Computed values

crystal & space group & system & measured & functional & remark & result \\
\hline
CuAg$_{5}$O$_{2}$Te & #123 & - & - & WC & doubtful: it includes the strain energy of another functional's geometry & formation enthalpy 0.02 eV/atom \\
Nb$_{2}$PdS$_{6}$ & #12 & (010) plane strained biaxially by +2.4%, remaining dimensions unchanged & - & DFT (r2SCAN) & - & electronic DOS in a window of about ±0.2 eV centered on the Fermi energy 0.143 states/eV per atom \\
CoVBaP$_{2}$ & #119 & - & - & DFT (LDA) & - & calculated bandgap energy 0.00 eV \\
BaSF & #12 & - & band gap = 2.7 eV (optical reflectance) & hybrid DFT (HSE06) & - & calculated lowest direct band-gap energy E$_{dir}$ 3.768 eV \\
HfSnBr$_{6}$ & #12 & - & - & PET-OMat-S+D3(BJ) (machine-learned potential) & without LO-TO splitting & highest Γ-point phonon frequency 199 cm^-1 \\
Au$_{4}$Ag$_{3}$InCo$_{2}$ & #38 & - & - & DFT-PBEsol & not the ground state & electronic DOS in a window of about ±0.2 eV centered on the Fermi energy 0.879 states/eV per atom; spin polarization P close to the Fermi level -63.33 %; highest spin magnetic moment among all atomic sites 1.788 Bohr magnetons \\
A15 RhCr$_{3}$ & - & - & - & optB88-vdW & - & electronic DOS in a window of about ±0.2 eV centered on the Fermi energy 1.671 states/eV per atom \\
ordered Sn$_{0.2}$Ge$_{0.8}$S$_{0.6}$Te$_{0.4}$ & #160 & +1.6% (0001) biaxial strain & - & PET-OMAD-S (machine-learned potential) & - & atomic volume 23.1 Å³ per atom \\
Ce2AgAuSi2 & P3m1 & - & - & DFT (r2SCAN) & - & electronic DOS in a window of about ±0.2 eV centered on the Fermi energy 1.206 states/eV per atom; spin polarization P close to the Fermi level 86.24 %; highest spin magnetic moment among all atomic sites 0.868 Bohr magnetons \\
IrY$_{4}$Te$_{3}$ & #65 & - & - & r²SCAN+rVV10 & doubtful: it includes the strain energy of another functional's geometry & formation enthalpy -1.43 eV/atom \\
Sn$_{2}$Hg$_{2}$Sr & #11 & - & - & PET-OMat-S (machine-learned potential) & - & atomic volume 29.6 Å³ per atom \\
ordered MgGeSe$_{1.5}$Te$_{1.5}$ & #8 & +2% (001) biaxial strain & - & DFT (LDA) & - & calculated bandgap energy 0.00 eV \\
LiAuMn & #107 & ↑↑↓ spin order & - & N12 & - & net magnetization 0.40 Bohr magnetons per atom \\
CoAuS$_{2}$ & #166 & - & - & mBEEF & - & m$_{e}$* 0.56 m₀ \\
In$_{3}$Ga$_{2}$NiLu$_{3}$ & #189 & - & - & DFT (r2SCAN) & - & electronic DOS in a window of about ±0.2 eV centered on the Fermi energy 0.249 states/eV per atom \\
STe$_{2}$ & #42 & - & - & DFT (LDA) & doubtful & electronic DOS in a window of about ±0.4 eV centered on the Fermi energy 0.360 states/eV per atom \\